DFT results

Experimentally, HfGeO4 (I41/a) has a volume of 10.34 Å³/atom (diffraction).
Task: estimate the DFT (r2SCAN) result for tetragonal HfGeO4 in I-4m2, No. 119.
Answer: volume 12.2 Å³ per atom

Task: estimate the DFT-PBEsol result for cubic Rb2LiScH6 in Fm-3m, No. 225.
Answer: volume 14.6 Å³ per atom

Q: What does DFT-PBEsol give for orthorhombic MgNi5 in Cmmm, No. 65?
A: The lowest optical phonon at the zone centre (negative if imaginary) is 165.6 cm⁻¹.

Q: What does PET-MAD-S 1.6 (machine-learned potential) give for monoclinic Hg3Cu7 in C2/m, No. 12 (remark: without LO-TO splitting)?
A: The highest zone-center phonon frequency is 192 cm⁻¹.

Q: What does DFT (r2SCAN) give for monoclinic Y4CuSeS2 in P2/m, No. 10?
A: The volume is 22.4 Å³ per atom.

Q: What does DFT-PBEsol give for tetragonal HfFePd6 in P4/mmm, No. 123 (-2.4% biaxial strain in (001), no Poisson relaxation)?
A: The energy relative to the unstrained cell is 25.29 meV/atom and the mean in-plane stress, positive in tension is -12.12 GPa.

Task: estimate the PET-MAD-S 1.6 (machine-learned potential) result for rhombohedral Mg3Hg4Se7 in R3m, No. 160.
Answer: elastic constant C44 13.21 GPa, Poisson's ratio (Hill average) 0.361, longitudinal speed of sound in a polycrystal 3.327 km/s, transverse speed of sound in a polycrystal 1.553 km/s and elastic Debye temperature 170.8 K

Q: What does DFT (r2SCAN) give for tetragonal MgSb2O6 in P-42_1m, No. 113?
A: The elastic constant C44 is 85.13 GPa, the Poisson's ratio (Hill average) is 0.278, the longitudinal speed of sound in a polycrystal is 7.087 km/s, the transverse speed of sound in a polycrystal is 3.927 km/s and the elastic Debye temperature is 576.8 K.

Q: What does hybrid DFT (HSE06) give for UWN4 in P4/mmm (+1.5% biaxial strain in the (001) plane, other dimensions held)?
A: The calculated band gap is 0.00 eV.

Task: estimate the WC result for rock-salt ZrN in Fm-3m.
Answer: density of states within about 0.2 eV of the Fermi level 0.334 states/eV per atom and mean Fermi velocity 10.16 10⁵ m/s

Q: What does DFT (r2SCAN) give for tetragonal Sr2PdLi in P4/mmm, No. 123?
A: The volume is 31.0 Å³ per atom.

Q: What does MACE-MPA-0 (machine-learned potential) give for Fe5Co3 in I4/mmm?
A: The elastic constant C44 is 139.8 GPa, the Poisson's ratio (Hill average) is 0.283, the longitudinal speed of sound in a polycrystal is 6.677 km/s, the transverse speed of sound in a polycrystal is 3.671 km/s and the elastic Debye temperature is 536.5 K.

Task: estimate the DFT-PBEsol result for HgGaTe2 in I4/mcm.
Answer: lowest optical phonon at the zone centre (negative if imaginary) -26.48 cm⁻¹

Task: estimate the DFT (LDA) result for CrFe2Pt in I-4m2 (remark: doubtful).
Answer: orbital moment of the most magnetic element 0.067 μB

Q: What does MS2 give for rhombohedral Ti7Mo6 in R-3m, No. 166 (biaxially strained by +1.5% in the (0001) plane)?
A: The density of states within about 0.4 eV of the Fermi level is 1.118 states/eV per atom.

Task: estimate the PET-OMat-S (machine-learned potential) result for trigonal CoNiAl in P3m1, No. 156.
Answer: elastic constant C44 72.80 GPa, Poisson's ratio (Hill average) 0.302, longitudinal speed of sound in a polycrystal 5.983 km/s, transverse speed of sound in a polycrystal 3.185 km/s and elastic Debye temperature 461.1 K

Q: What does DFT (r2SCAN) give for Mo3RuCN in Imm2?
A: The formation energy is -0.09 eV per atom.

Task: estimate the PET-OMAD-S (machine-learned potential) result for tetragonal MgCu2PbSe4 in I-4, No. 82.
Answer: volume 24.3 Å³ per atom

Q: What does SevenNet-0 (machine-learned potential) give for Ca2Bi2O7 in C2/m?
A: The bulk modulus is 63 GPa.

Task: estimate the DFT-PBEsol result for monoclinic IrHgTe4 in P2/m, No. 10.
Answer: bulk modulus 43 GPa

Task: estimate the DFT-PBEsol result for tetragonal Cd3Dy in I4/mmm, No. 139 (+2.4% strain applied along the [110] axis).
Answer: density of states within about 0.4 eV of the Fermi level 1.649 states/eV per atom, energy relative to the unstrained cell 1.442 meV/atom and uniaxial stress, positive in tension 0.965 GPa

Q: What does r2SCAN+SOC give for hexagonal Ti3Zr3VBi2 in P-62m, No. 189 (with the lattice vectors of Hf3Zr3VBi2)?
A: The density of states within about 0.2 eV of the Fermi level is 1.016 states/eV per atom.

Q: What does PBEsol+DMFT give for rhombohedral NiGaGe2O6 in R3, No. 146 (with the lattice vectors of NiGaPb2O6)?
A: The largest lasting moment of a d shell in the paramagnet is 1.935 μB and the largest instantaneous moment of a d shell is 1.956 μB.

Task: estimate the DFT-PBEsol result for Mo4CrSi3 in I4/mcm.
Answer: volume 13.5 Å³ per atom

Q: What does DFT (r2SCAN) give for orthorhombic ordered Ta0.5Nb0.5Al3 in Cmmm, No. 65?
A: The density of states within about 0.4 eV of the Fermi level is 0.150 states/eV per atom.

Q: What does SevenNet-0 (machine-learned potential) give for rhombohedral CoAgSn6 in R-3, No. 148?
A: The formation energy is -0.03 eV per atom.

Task: estimate the B1WC result for monoclinic Al5GaPBi2Sb3 in Cm, No. 8.
Answer: calculated band gap 0.84 eV

Task: estimate the r2SCAN+SOC result for rhombohedral FeI3 in R-3, No. 148.
Answer: largest spin moment on one atom 3.757 μB and largest orbital moment on one atom, in size 0.096 μB

Task: estimate the MACE-MPA-0+D3(BJ) (machine-learned potential) result for C2H6Hg2O6S2 in C2/c.
Answer: lowest optical phonon at the zone centre (negative if imaginary) 28.53 cm⁻¹

Task: estimate the rev-vdW-DF2 result for monoclinic HfSnS3Se in Cm, No. 8 (-0.8% strain applied along the [010] axis).
Answer: volume 23.6 Å³ per atom

Task: estimate the DFT (LDA) result for GeBi2Te4 in R-3m (-1% biaxial strain in the (10-10) plane).
Answer: mean electron effective mass 0.13 electron masses

Q: What does hybrid DFT (HSE06) give for monoclinic Ag4C4N4Te3S in Pm, No. 6 (biaxially strained by +4.5% in the (001) plane) (remark: doubtful)?
A: The extinction coefficient at 589 nm is 0.000.